Crystal, System, Method, Ionization energy [eV], experiment
vacancy-ordered double perovskite Cs2SnI6, "(111) surface, 20.0 Å thin film", DFT (PBE), 5.56, "Cs2SnI6 (Fm-3m): ionisation energy 5.94 eV (powder, 300 K, UPS)"
β-PtI2, "(010) surface, 12.8 Å thin film", r2SCAN meta-GGA, 5.65, -
ilmenite-type ZnGeO3, "(11-20) surface, 7.5 Å thin film", r2SCAN+D3(BJ), 7.48, -
2H-Si, "(11-20) surface, slab thickness 7.6 Å, H-passivated", PW91, 5.04, -